{"formula": "Ca2FeO3Br", "sg": "P4/nmm", "case": "2D slab, 1L", "xc": "BEEF-vdW", "remark": "not the ground state; doubtful: it includes the strain energy of another functional's geometry", "formation energy [eV atom⁻¹]": -2.2}
{"formula": "Bi3InSe6", "sg": "Cm", "experiment": "Bi1.5In0.5Se3 (alloy, R-3m): band gap 0.6 eV (film, optical)", "xc": "r2SCAN0", "computed widest band gap in the vicinity of the Fermi level [eV]": 1.442, "computed E_LUMO − E_HOMO [eV]": 1.442}
{"formula": "Be12Fe", "sg": "I4/mmm", "case": "neutral Fe vacancy, 52-atom cell, Be-rich", "xc": "DFT (r2SCAN)", "formation enthalpy [eV]": 2.5}
{"formula": "Ag2SnSe3(010)", "sg": "Fdd2", "case": "thickness t = 12.8 Å", "xc": "DFT (LDA)", "ionisation energy [eV]": 5.3}
{"formula": "CsKSeF6", "sg": "P312", "case": "neutral interstitial Cs, 27-atom supercell, referenced to the pure elements", "xc": "AM05", "formation enthalpy [eV]": -1.1}
{"formula": "MgBi2O6", "sg": "P42/mnm", "case": "Zn substituting for Bi, 1 in 8", "experiment": "MgBi2O6 (P42/mnm): optical gap 1.8 eV (at an unstated temperature, on a degenerate n-type polycrystal)", "xc": "hybrid DFT (HSE06)", "remark": "doubtful: the cell isn't fully relaxed", "computed widest band gap in the vicinity of the Fermi level [eV]": 1.251, "computed E_LUMO − E_HOMO [eV]": 1.251, "total magnetic moment per cell [Bohr magnetons]": 3, "maximum local spin moment [Bohr magnetons]": 0.850}
{"formula": "CuGa3Ge", "sg": "P3_121", "xc": "hybrid DFT (HSE06)", "DOS near EF (about ±0.4 eV) [states/eV per atom]": 0.274}
{"formula": "SnGe4Se4Te(11-20)", "sg": "R3m", "case": "thickness t = 8.0 Å", "xc": "LAK", "ionisation energy [eV]": 5.0}
{"formula": "ScAg8(110)", "sg": "I4/mmm", "case": "thickness t = 12.2 Å", "xc": "optB88-vdW", "computed band gap [eV]": 0.0}
{"formula": "B-Ta2O5(110)", "case": "thickness t = 9.1 Å", "experiment": "bulk Ta2O5 (phase not stated): band gap 3.9 eV", "xc": "HSEsol", "computed band gap [eV]": 4.4}
{"formula": "MoCoNi2Si5", "sg": "I-4m2", "case": "(100) surface, 7.5 Å film", "xc": "DFT (r2SCAN)", "work function Φ [eV]": 4.6}
{"formula": "rock-salt ScN", "sg": "Fm-3m", "case": "Li incorporated on the Sc sublattice, substituted fraction x = 1/16", "xc": "MACE-MPA-0 (machine-learned potential)", "ΔE_sub [eV]": 4.6}
{"formula": "LiNaPb2Br5Cl", "sg": "P1", "xc": "PET-OMat-S+D3(BJ) (machine-learned potential)", "transverse sound velocity vt of the polycrystalline aggregate [km s⁻¹]": 1.227, "Debye temperature from elastic wave velocities [K]": 132.3}
{"formula": "TaNb4Ge3(100)", "sg": "I4/mcm", "case": "thickness t = 10.1 Å", "xc": "r2SCAN+D3(BJ)", "E_surf [J/m²]": 2.9}
{"formula": "CaLa3Pt2", "sg": "Pmc21", "case": "neutral La vacancy (site 1 of 3), 24-atom cell", "xc": "rMS-RPBEl", "DOS near EF (about ±0.4 eV) [states/eV per atom]": 0.905}
{"formula": "Mg2Hg4S2Te3Se", "sg": "P1", "xc": "DFT (r2SCAN)", "mean atomic volume [Å³ per atom]": 30}
{"formula": "Li2IrCl6", "sg": "R-3", "case": "sheet, 2 layers", "xc": "rMS-RPBEl", "net magnetic moment μ [μB per atom]": 0.1}
{"formula": "Nb9Mo7", "sg": "Pm-3m", "case": "Cr incorporated on the Mo sublattice (site 2 of 3), substituted fraction x = 1/14", "xc": "HSE12", "DOS near EF (about ±0.4 eV) [states/eV per atom]": 0.633}
{"formula": "V4CrCo", "sg": "P4/mmm", "xc": "PET-OMat-S (machine-learned potential)", "compression modulus [GPa]": 192}
{"formula": "Ba2CuP2O8(001)", "sg": "C2/m", "case": "thickness t = 19.8 Å", "xc": "DFT (r2SCAN)", "remark": "not the ground state", "maximum local spin moment [Bohr magnetons]": 0.699}
{"formula": "Pt3O4(111)", "sg": "Pm-3n", "case": "thickness t = 6.4 Å", "xc": "DFT (PBEsol)", "DOS near EF (about ±0.2 eV) [states/eV per atom]": 0.828}
{"formula": "Hf5MoFe4(110)", "sg": "P4/mmm", "case": "thickness t = 6.6 Å", "xc": "PET-OMat-S (machine-learned potential)", "E_surf [J/m²]": 2.1}
{"formula": "Ba6Sr8Ni(11-20)", "sg": "R-3", "case": "thickness t = 11.3 Å", "xc": "hybrid DFT (HSE06)", "work function Φ [eV]": 2.4}
{"formula": "MgZn6Ga2", "sg": "Immm", "case": "(010) surface, 14.9 Å film", "xc": "DFT (PBEsol)", "DOS near EF (about ±0.2 eV) [states/eV per atom]": 0.300}